- In3Te4 (R-3m): PBE+D3(BJ) lattice constant a 4.285 Å, lattice constant c 39.90 Å, density 6.711 g/cm³, mean distance to the nearest neighbour 2.950 Å, mean spacing of the layers 13.30 Å; vs measured: a = 4.27, c = 40.9 Å (hR7)
- orthorhombic NbTiSi4 (F222, No. 22), Mn atom occupying a Ti lattice site, substituted fraction x = 1/6: GGA-PBEsol lattice constant a 4.737 Å, lattice constant b 8.243 Å, lattice constant c 8.568 Å, mean distance from the doped site to its 14 nearest neighbours 2.804 Å, change in volume per atom -1.099 %
- zirconium oxide (ZrO2), thin (010)-oriented layer, ≈10-Å-thick layer: GGA-PBE lattice constant a 5.128 Å, lattice constant b 5.324 Å, mean distance to the nearest neighbour 2.070 Å, height between the outermost atoms 9.404 Å
- monoclinic Si8C7Ge (Pm, No. 6), In atom occupying a Si lattice site (site 1 of 8), substituted fraction x = 1/16: GGA-PBE lattice constant a 7.743 Å, lattice constant b 3.154 Å, lattice constant c 7.788 Å, mean distance from the doped site to its 4 nearest neighbours 2.203 Å, change in volume per atom 2.817 %
- arsenic(III) telluride (As2Te3), freestanding sheet: r²SCAN lattice constant a 4.655 Å, lattice constant b 12.98 Å, height between the outermost atoms 3.191 Å
- SrTiO3 (Amm2): GGA-PBEsol lattice constant a 3.889 Å, lattice constant b 5.510 Å, lattice constant c 5.515 Å
- CoAl, (110) film, about 10 Å thick: GGA-PBEsol lattice constant a 2.830 Å, lattice constant b 4.002 Å, mean distance to the nearest neighbour 2.417 Å, height between the outermost atoms 8.184 Å
- rocksalt tin monophosphide, Sb atom occupying a Sn lattice site, substituted fraction x = 1/16: r²SCAN lattice constant a 5.556 Å, mean distance from the doped site to its 6 nearest neighbours 2.783 Å, change in volume per atom 0.281 %
- monoclinic Ni2CoSi6 (C2/m, No. 12): r²SCAN lattice constant a 5.336 Å, lattice constant b 5.336 Å, lattice constant c 8.461 Å
- RbLiF2 (C2/c): GGA-PBEsol lattice constant a 5.788 Å, lattice constant b 11.10 Å, lattice constant c 7.783 Å, density 3.487 g/cm³, mean distance to the nearest neighbour 2.075 Å, β of the conventional cell 96.44 °; vs measured: a = 5.83, b = 11.16, c = 7.86 Å (diffraction, on the paper's own axes)
- tetragonal Ni2CeGe2 (I4/mmm, No. 139): GGA-PBEsol lattice constant a 4.083 Å, lattice constant c 9.621 Å, density 8.342 g/cm³, mean distance to the nearest neighbour 2.505 Å, shortest distance between two atoms 2.344 Å; vs measured: a = 4.15, c = 9.84 Å (CeGa2Al2 (BaAl4) type, X-ray diffraction)
- monoclinic Mo2WTaS8 (Cm, No. 8): r²SCAN+D3(BJ) lattice constant a 12.24 Å, lattice constant b 3.222 Å, lattice constant c 11.15 Å, density 6.215 g/cm³, mean distance to the nearest neighbour 2.405 Å, β of the conventional cell 98.80 °